Simulation summary

According to DFT-r2SCAN, CsAuSe$_{3}$ (No. 15) has an ε(0) of 9.1.

According to vdW-DF3-opt2, RbRhSe$_{2}$ (No. 166) has an effective mass of electrons of 0.27 m_0.

At the r²SCAN+SOC level, AgCuIn$_{4}$ (No. 123) shows a computed bandgap of 0.00 eV.

According to DFT-r2SCAN, InBNP (No. 160) has a computed minimum direct band gap of 0.286 eV.

According to DFT-PBEsol, Pb$_{4}$CdSTe$_{4}$ (No. 166) has a directional harmonic mean hole mass ⟨1/m$_{h}$*⟩⁻¹ of 0.196 m_0, a Hill shear modulus of 21.00 GPa, a VRH Young's modulus of 55.20 GPa, an elastic tensor component C$_{11}$ of 76.72 GPa and an elastic tensor component C$_{12}$ of 34.28 GPa.

At the DFT-HSE06 level, D022 VPd$_{3}$ (remark: doubtful: the run may have ended in a false, metastable or unconverged electronic or spin state) shows an average volume per atom of 14.5 Å3/atom. Experiment gives it a volume of 14.34 Å³/atom (diffraction).

According to DFT-PBEsol, Ti$_{4}$S$_{5}$O (No. 5) has a ρ of 3.878 g/cm^3, an average distance from each atom to its closest neighbor of 2.226 Å, a lattice parameter a of 5.726 Å, a unit-cell parameter b of 10.18 Å, a c-axis lattice parameter of 5.717 Å and an angle β between the conventional lattice vectors a and c of 109.0 degrees.

At the r²SCAN+rVV10 level, Mg$_{3}$ZnSn$_{2}$O$_{8}$ (No. 164) shows an E$_{f}$ of -2.11 eV per atom.

At the PBE0 level, LaAlSe$_{2}$ (No. 4) (on the lattice of LaGaSe2) shows a wavenumber of the lowest-lying optical phonon at the Brillouin zone centre (negative if imaginary) of 69.50 cm^-1.

At the vdW-DF-cx level, LiPdP (No. 216) shows an average volume per atom of 15.0 Å3/atom.

At the DFT-r2SCAN level, Sc$_{3}$In$_{2}$N$_{5}$ (No. 71) shows an E$_{f}$ of -1.28 eV per atom.

At the RS-DDH level, chalcopyrite CuBSe2 (I-42d) (+1.5% uniaxial strain along [110]) shows a computed minimum direct band gap of 2.220 eV.